crystal  symmetry  case  functional  remark  highest Γ-point phonon frequency [cm⁻¹]  experimental value
tetragonal AlYO2S  #99  with the lattice vectors of BiAlO2S  HISS  without LO-TO splitting  600  -
wolframite-type WNiO4  -  biaxially strained by -0.75% in the (010) plane  PBEsol  not the ground state; without LO-TO splitting  835  unstrained WNiO4 (wolframite, monoclinic P2/c): highest zone-centre phonon = 890 cm⁻¹ (powder, Raman spectroscopy)
tetragonal GaIn2PAs2  #119  -  r2SCAN  without LO-TO splitting  318  -
hexagonal Mn3Ge  -  under uniaxial strain of -2.25% in the [0001] direction, other dimensions fixed  HSE06  without LO-TO splitting  252  -
tetragonal Al4Zn3La2Mg  #115  -  HSE06  without LO-TO splitting  326  -
orthorhombic AgV3  #65  -  PBEsol  without LO-TO splitting  267  -
tetragonal NiLaBN  #129  -  PBEsol  without LO-TO splitting  1007  -
LaPdMnGe2  I-4m2  at 10 GPa  r2SCAN  without LO-TO splitting  257  -